HfTiGe (space group P4/nmm), +1% biaxial strain in the (110) plane by DFT (PBEsol) => average volume per atom 17.4 Å3/atom
indium bismuthide (InBi) (space group P4/nmm), +1% uniaxial strain along [110] by r²SCAN-L => average volume per atom 31.8 Å3/atom [measured: unstrained InBi (P4/nmm): volume 29.88 Å³/atom (diffraction)]
rubidium lithium platinum fluoride RbLiPtF6 (space group P312) by AM05 => average volume per atom 17.0 Å3/atom
lanthanum copper gold germanide LaCuAuGe2 (space group I-4m2) by r²SCAN+SOC => average volume per atom 19.5 Å3/atom
C14H4S12 (space group P-1), -1% biaxial strain in the (001) plane by rVV10 => average volume per atom 15.0 Å3/atom [measured: unstrained C14H4S12 (P-1): volume 15.67 Å³/atom (292 K, diffraction)]
potassium scandium bismuth oxide KScBi2O6 (space group R3), R3 order with 100% unlike pairs by HSE06 hybrid DFT => average volume per atom 15.0 Å3/atom
Bi2Ge3S6 (space group R3m), at 0.5 GPa by r²SCAN+rVV10 => average volume per atom 22.5 Å3/atom
intermetallic IrAu5 (space group C2/m) by r2SCAN meta-GGA => average volume per atom 16.9 Å3/atom
B2S4Sr (space group R-3), +3% biaxial strain in the (0001) plane by HSE06 hybrid DFT => average volume per atom 23.8 Å3/atom [measured: unstrained B2S4Sr (R-3): volume 21.93 Å³/atom (diffraction)]
intermetallic RuNiPd4 (space group Amm2) by r2SCAN meta-GGA => average volume per atom 14.4 Å3/atom
Al2O7Si2 (space group Fd-3m) by DFT (PBEsol) => average volume per atom 8.3 Å3/atom
hafnium zirconium nitride Hf2ZrN (space group Cmmm) by SCAN => average volume per atom 17.3 Å3/atom
intermetallic Ca4Mn3Zn (space group Pmm2) by DFT (PBEsol) => average volume per atom 25.0 Å3/atom
MnO2SSeSr2Zn (space group P3m1) by r2SCAN meta-GGA => average volume per atom 20.5 Å3/atom
intermetallic PdAuAg2Ga6 (space group P2) by r2SCAN meta-GGA => average volume per atom 17.8 Å3/atom
C9H5N (space group P-1), at 2 GPa by r²SCAN+D3(BJ) => average volume per atom 9.5 Å3/atom [measured: C9H5N (P-1) at ambient pressure: volume 11.28 Å³/atom (120 K, diffraction)]
rubidium magnesium antimonide RbMgSb (space group P4/nmm) by r2SCAN meta-GGA => average volume per atom 34.2 Å3/atom
AuSb2Si4 (space group C2/m) by HSE06 hybrid DFT => average volume per atom 21.4 Å3/atom
L12 Co3Ti, -0.75% uniaxial strain along [111] by DFT (PBEsol) => average volume per atom 11.0 Å3/atom [measured: unstrained Co3Ti (Pm-3m): volume 11.38 Å³/atom (diffraction)]
intermetallic ReNi5Al (space group P4/mmm) by DFT (PBEsol) => average volume per atom 12.3 Å3/atom
titanium nickel silicide TiNiSi3 (space group Cmmm) by r2SCAN meta-GGA => average volume per atom 14.1 Å3/atom
CdSnAsSb (space group Cc), +1% uniaxial strain along [001] by optPBE-vdW => average volume per atom 33.3 Å3/atom
intermetallic Pt2Cu3Au3 (space group P2/m), P2/m order with 67% unlike pairs by optB88-vdW => average volume per atom 15.2 Å3/atom
copper bismuth scandium selenide Cu2BiScSe4 (space group Pmm2) by DFT (PBEsol) => average volume per atom 25.3 Å3/atom